Simulation summary

MgTa2O6 in Cmmm | RPBE (remark: doubtful: it includes the strain energy of another functional's geometry) | ΔE relative to the P42/mnm configuration: 47.33 meV atom⁻¹
delafossite CuInO2 in R-3m, under biaxial strain of -2% in the (0001) plane | DFT-PBE | cell volume per atom: 13.7 Å³/atom; vs observed: unstrained CuInO2 (R-3m): volume = 13.60 Å³/atom (diffraction)